Calculated properties

| compound | space group | case | functional | remark | result | measured |
|---|---|---|---|---|---|---|
| Sn₂GeSiO₈ | Cmm2, No. 35 | +3% biaxial (010) strain at constant perpendicular cell length | DFT (PBE) | - | nearest-neighbor distance averaged over all atoms 1.920 Å; shortest Ge–neighbor distance in the first coordination shell 1.935 Å; distance from germanium to the furthest atom in its first coordination sphere 2.072 Å | - |
| SnSi₇ | Pm, No. 6 | +1% (001) biaxial strain | DFT (PBEsol) | - | volume 21.9 Å³ per atom | - |
| NiBi₂SiO₆ | R3, No. 146 | - | PBE+U | - | magnetization M 0.20 Bohr magnetons per atom | - |
| cubic CsPbBr₃ | - | - | LDA (VWN) | - | calculated E_g (direct) 1.639 eV | - |
| Na₃PS₂Se₂ | P2₁, No. 4 | - | DFT (PBEsol) | - | heat of formation -0.82 eV per atom | - |
| NbCu | R3̄m, No. 166 | - | LAK | - | DOS near E_F (about ±0.2 eV) 0.805 states/eV per atom; mean Fermi speed 5.868 10⁵ m/s | - |
| RuCoNiSi6 | I4mm | - | PET-OMat-S (machine-learned potential) | - | minimum optical phonon frequency ω_min at the Γ point (imaginary modes negative) 117.0 cm-1 | - |
| rock-salt HfN | - | - | DFT (PBEsol) | - | elastic stiffness coefficient c44 122.4 GPa; isotropic Poisson ratio (VRH) 0.259; longitudinal wave velocity of the polycrystalline aggregate 6.058 km/s; transverse acoustic velocity v_T in polycrystalline form 3.456 km/s; Debye temperature (elastic) 508.6 K | C44 = 150 GPa (295 K, neutron scattering), Poisson's ratio = 0.25 (cubic), Debye temperature = 421 K (calorimetric) |
| BiSbSeTe₂ | - | free-standing 2D crystal | TPSS | - | ionisation energy 5.26 eV | - |
| Ni3Pd3Sn2 | Pm | - | DFT (PBE) | - | theoretical density 10.26 g/cm³; nearest-neighbor distance averaged over all atoms 2.669 Å; cell parameter a 4.691 Å; b-axis length 4.466 Å; lattice parameter c 5.663 Å; cell angle beta (conventional cell) 90.41 degrees | - |
| K3Na3Cu6As4 | Cm | - | DFT (PBEsol) | - | volume 21.6 Å³ per atom | - |
| HfTi3O8 | C2/m | -2% biaxial strain in the (100) plane | DFT (PBE) | - | direction-averaged hole mass m_h (harmonic mean) 5.268 m₀ | - |
| LaFeS₃ | R3m, No. 160 | under an applied pressure of 4.5 GPa | DFT (PBE) | - | magnetization M 0.00 Bohr magnetons per atom | - |
| MoTe₂ | P2₁/m, No. 11 | +4.5% (001) biaxial strain | MS2 | - | DOS near E_F (about ±0.4 eV) 0.409 states/eV per atom | - |
| 21R-SiC | R3m | +1.5% uniaxial strain along [0001], other dimensions held | DFT (PBE) | - | nearest-neighbor distance averaged over all atoms 1.900 Å; shortest C–neighbor distance in the first coordination shell 1.900 Å; distance from carbon to the furthest atom in its first coordination sphere 1.926 Å | - |
| RuCoCu4Al6 | P2/m | at 3 GPa | DFT (PBEsol) | - | volume 13.2 Å³ per atom | - |
| Nb₃TiN₄ | P6̄m2, No. 187 | constrained to the Nb₃VN₄ lattice | DFT (PBE) | - | nearest-neighbor distance averaged over all atoms 2.190 Å; mean bond length between the Ti site and its 6 nearest neighbours 2.168 Å | - |
| SnCdS₂ | P6̄m2, No. 187 | - | PBE0@PBE | - | calculated bandgap 1.60 eV | - |
| Hf₂ZrS₆ | C2/m, No. 12 | +1% (001) biaxial strain | GLLB-SC | - | direction-averaged hole mass m_h (harmonic mean) 0.734 m₀ | - |
| TiNb₂N₃ | I4/mmm, No. 139 | - | DFT (PBE) | - | volume 10.4 Å³ per atom | - |
| IrCo3 | Pm-3m | - | DFT (PBEsol) | - | DOS near E_F (about ±0.2 eV) 1.537 states/eV per atom; mean Fermi speed 2.939 10⁵ m/s | - |
| HgZnSeTe | P3m1, No. 156 | - | DFT (PBE) | doubtful | G_VRH 16.10 GPa; VRH Young's modulus 43.20 GPa; elastic stiffness coefficient c11 63.56 GPa; elastic stiffness coefficient c12 36.80 GPa; elastic stiffness coefficient c13 31.14 GPa; elastic stiffness coefficient c33 86.61 GPa | - |
| ZnFeO₂ | P4/mmm, No. 123 | - | DFT (PBEsol) | without LO-TO splitting | highest phonon wavenumber at q = 0 (without LO–TO splitting) 369 cm-1 | - |
| KLaPdO3 | C2/m | -0.8% biaxial strain in the (010) plane | SevenNet-l3i5 (machine-learned potential) | - | volume 16.4 Å³ per atom | unstrained KLaPdO3 (C2/m): volume = 15.97 Å³/atom (294 K, diffraction) |
| In2Ga2SSe3 | - | sheet, +2.4% biaxial strain in its plane | r2SCAN meta-GGA | - | E_strain 9.413 meV per atom; mean in-plane 2D stress (positive = tensile) 1.925 N/m | - |
| Fe₂SeS | Pmc2₁, No. 26 | - | DFT-LDA | - | minimum optical phonon frequency ω_min at the Γ point (imaginary modes negative) 111.0 cm-1 | - |
| KAs₄O₆Br | P6/mmm, No. 191 | constrained to the KAs₄O₆Cl lattice | HSE06@PBE | - | calculated bandgap 4.03 eV | - |
| PdNi6 | Immm | -0.8% biaxial strain in the (010) plane | PET-OMat-S (machine-learned potential) | - | volume 11.4 Å³ per atom | - |
| Ga₂Al₂Sb₃As | Pm, No. 6 | - | DFT (PBE) | doubtful: the gap is so narrow that the bands may be inverted | average electron effective mass 0.03 m₀ | - |
| TaMo₂ | Fmmm, No. 69 | - | PET-MAD-S 1.6 (machine-learned potential) | - | bulk elastic modulus 174 GPa | - |
| Ti₃Al | P6₃/mmc, No. 194 | - | WC | doubtful: it includes the strain energy of another functional's geometry | heat of formation -0.29 eV per atom | formation enthalpy = -100.4 kJ/mol (300 K) |
| orthorhombic FeS₂ | - | -1.6% [001] uniaxial strain | DFT-LDA | - | E_strain 3.194 meV per atom; applied uniaxial stress (σ > 0 for tension) -4.865 GPa | - |